{"formula": "3C-GaP", "experimental value": "volume = 20.24 Å³/atom (diffraction)", "xc": "GFN1-xTB (tight binding)", "average volume per atom [Å³ per atom]": 22.5}
{"formula": "Nb2HfO6", "sg": "P42/mnm", "xc": "DFT-r2SCAN", "a-axis lattice constant [Å]": 4.904, "c [Å]": 9.028}
{"formula": "β-Ga2Se3", "sg": "Cc, No. 9", "case": "V_{Se}^{0} defect (site 3 of 3), 30-atom cell, Se-rich", "xc": "DFT (LDA)", "remark": "doubtful: it includes the strain energy of another functional's geometry", "ΔEf [eV]": 2.78}
{"formula": "3R-WS2", "case": "two-dimensional crystal, 5 layers", "xc": "r2SCAN+D3(BJ)", "remark": "doubtful", "CBM depth below vacuum [eV]": 3.96}
{"formula": "hcp Rh", "sg": "P63/mmc", "case": "(0001) surface, 4.4 Å film", "xc": "DFT (LDA)", "average DOS within approximately ±0.2 eV of the Fermi level [states/eV per atom]": 1.938}
{"formula": "Mg2Si", "sg": "Fm-3m", "case": "Al substituting for Mg, 1 in 32", "xc": "rev-vdW-DF2", "remark": "doubtful: it includes the strain energy of another functional's geometry", "substitution energy [eV]": 0.84}
{"formula": "LiAg2Br3", "sg": "Cmmm, No. 65", "case": "(010) facet, 8.4 Å film", "xc": "WC", "surface energy γ [J m⁻²]": 0.20}
{"formula": "Cu3Zn", "sg": "P-6m2, No. 187", "case": "V_{Zn}^{0} defect, 36-atom cell, Zn-rich", "xc": "PET-OMAD-S (machine-learned potential)", "ΔEf [eV]": 0.88}